Simulation summary

Calculations on InGaS$_3$ in Cmc2$_1$, no. 36 with G0W0 with spin-orbit coupling yield a calculated band gap of 3.02 eV. As measured, InGaS3 (P61) has a band gap of 2.73 eV (imaging spectroscopic ellipsometry).
Calculations on Mn$_{16}$AuCr$_7$O$_{32}$ in P-1, no. 2 with HSE06 hybrid DFT yield an energy of formation of -2.00 eV/atom.
With DFT (PBEsol), we obtain for Li$_2$Cu$_3$Ga in R-3m, no. 166 a net moment of 0.00 μB/atom.
Calculations on BaSrMgWO$_6$ in F-43m, no. 216 with TASK yield a calculated excess of the least direct gap over the band gap in TASK of 0.06 eV.
With HSE06 hybrid DFT, we obtain for Ga3AlN4 in Pmn21 a net moment of 0.00 μB/atom.
Calculations on Ca$_7$CuNb$_8$F$_{48}$ in P-1, no. 2 with r2SCAN meta-GGA yield a bulk modulus of 4 GPa.
Calculations on Ba$_2$In$_7$Ge in P-4m2, no. 115 with r2SCAN meta-GGA yield a density of 6.45 g/cm³, an energy above competing phases of 23 meV/atom, a cohesive energy of 2.95 eV/atom and a states at Fermi level of 0.26 per eV per atom.
With r2SCAN+rVV10, we obtain for a (01-1) slab of Hg$_8$Cd$_3$MoTe$_{12}$ in P1, no. 1 (remark: perhaps lowered by a distortion) a surface energy of 0.32 J/m2.